crystal	space group	case	theory	volume [Å³/atom]	measured
GaAl3N3P	Amm2	-	PET-OMat-S (machine-learned potential)	13.0	-
pyrochlore V2Lu2O7	-	-	r2SCAN	11.0	-
GaPt2Hf	P63/mmc	(11-20) biaxial strain, ε = -0.75%	PET-OMAD-S (machine-learned potential)	16.6	-
Zn2Cd3STe4	Cm	-	HISS	30.0	-
ScNaO2	I-42d	-	PET-OMat-S (machine-learned potential)	15.7	ScNaO2 (R-3m): volume 11.77 Å³/atom (diffraction)
Sn2TiSe4Te2	C2/m	at 6 GPa	rVV10	24.8	-
Zn4MgTe5	I-4m2	-	r2SCAN	29.6	-
ZnPd2Y3	P4/mmm	-	HSE06	22.0	-
AlIn2P2As	I-4m2	(001) biaxial strain, ε = -0.8%	PET-OMAD-S+D3(BJ) (machine-learned potential)	23.6	-
W2TaAl3	Cmmm	-	PBEsol	15.5	-
Zn2CuTa	P4/mmm	-	LDA	13.4	-
Ti5HfC3N3	P4mm	-	MS-B86bl	10.3	-
HgNaCsS2	I-4m2	-	PBEsol	27.0	-
Be3CdS4	P-43m	-	r2SCAN	17.0	-
YLa3Sb4	Cmmm	-	PBEsol	32.3	-
La2RbCsO4	P-6m2	(0001) biaxial strain, ε = +3%	TM	21.1	-